Calculated properties

With DFT (PBEsol), we obtain for alpha-quartz SiO2 (P3221) (+2.25% shear strain between [1-100] and [0001]) (remark: without LO-TO splitting) a highest optical phonon frequency at Γ of 1140 cm-1. Measurements on unstrained SiO2 (P3221) find a highest zone-centre phonon of 1157 cm⁻¹ (1.5 K, infrared reflectivity fit).
Calculations on the Ta-Ni compound TaNi5 (F-43m) (uniaxial strain ∥ [111]: +2.4%, transverse dimensions constant) with DFT (PBEsol) (remark: without LO-TO splitting) yield a highest optical phonon frequency at Γ of 449 cm-1.
Calculations on the Sc-Zr-Al compound ScZr3Al2 (P-4m2) with DFT (PBEsol) (remark: without LO-TO splitting) yield a highest optical phonon frequency at Γ of 298 cm-1.
With DFT (PBEsol), we obtain for the calcium scandium hafnium oxide CaSc2HfO6 (R-3) (remark: without LO-TO splitting) a highest optical phonon frequency at Γ of 633 cm-1.
Calculations on hexagonal diamond Si (P6_3/mmc) (under biaxial strain of +0.75% in the (0001) plane) with SCC-DFTB (tight binding) (remark: without LO-TO splitting) yield a highest optical phonon frequency at Γ of 505 cm-1. Measurements on unstrained Si (4-layer polytype, P63/mmc) find a highest zone-centre phonon of 516 cm⁻¹ (powder, Raman at room temperature).
With DFT (r2SCAN), we obtain for Cs2SI4 (I4/mmm) (remark: without LO-TO splitting) a highest optical phonon frequency at Γ of 181 cm-1.
Calculations on Ge3Pb3C2 (R3m) with DFT (PBEsol) (remark: without LO-TO splitting) yield a highest optical phonon frequency at Γ of 722 cm-1.
With DFT (PBEsol), we obtain for ordered Sn0.5Ge3.5C (I-4m2) (under biaxial strain of +2% in the (100) plane, other dimensions fixed) (remark: without LO-TO splitting) a highest optical phonon frequency at Γ of 474 cm-1.
With HISS, we obtain for the Hf-Ru-Al compound Hf2RuAl3 (R-3m) (remark: without LO-TO splitting) a highest optical phonon frequency at Γ of 483 cm-1.
Calculations on the beryllium mercury zinc telluride Be2HgZnTe4 (Cm) with DFT (PBEsol) (remark: without LO-TO splitting) yield a highest optical phonon frequency at Γ of 460 cm-1.
With DFT (r2SCAN), we obtain for Ba4BiAs3O10 (P1) (remark: without LO-TO splitting) a highest optical phonon frequency at Γ of 728 cm-1.
With DFT (r2SCAN), we obtain for Z-phase TaCrN (remark: without LO-TO splitting) a highest optical phonon frequency at Γ of 588 cm-1.
Calculations on YAlO3 (P21/m) with DFT (PBEsol) (remark: without LO-TO splitting) yield a highest optical phonon frequency at Γ of 771 cm-1.
With rVV10, we obtain for ReMoSSe3 (P3m1) (remark: without LO-TO splitting) a highest optical phonon frequency at Γ of 403 cm-1.
Calculations on the Mo-Au compound MoAu (P2_1/m) with DFT (r2SCAN) (remark: without LO-TO splitting) yield a highest optical phonon frequency at Γ of 265 cm-1.
With DFT (PBEsol), we obtain for the yttrium scandium aluminum germanide YSc3Al4Ge4 (Cm) (remark: without LO-TO splitting) a highest optical phonon frequency at Γ of 352 cm-1.